PbH4 (C2/c, #15), at 2 gigapascals by HSE06+D3 => V/N 12.9 Å3/atom
Pb3ZrTi2O9 (Pm, #6), uniaxial strain ∥ [001]: +2.4% by PET-MAD-S 1.6 (machine-learned potential) => V/N 13.6 Å3/atom
Li4ZrS4 (I-42m) by PBEsol => V/N 21.4 Å3/atom
ordered MgGe0.5Sn1.5O3 (Cm, #8) by r²SCAN => V/N 17.2 Å3/atom
CaYPd4Si2P2 (P4mm, #99), uniaxial strain ∥ [110]: +3% by PET-OMat-S (machine-learned potential) => V/N 17.2 Å3/atom
MnPd4Pt (C2/m, #12), +3% equibiaxial strain in (001) by PBEsol => V/N 15.0 Å3/atom
C2N2Te2 (P212121, #19) by rev-vdW-DF2 => V/N 23.1 Å3/atom
AgSbTe2 (Cmmm, #65) by r²SCAN => V/N 28.0 Å3/atom [experimental value: AgSbTe2 (P4/mmm): volume = 27.91 Å³/atom (293 K, diffraction)]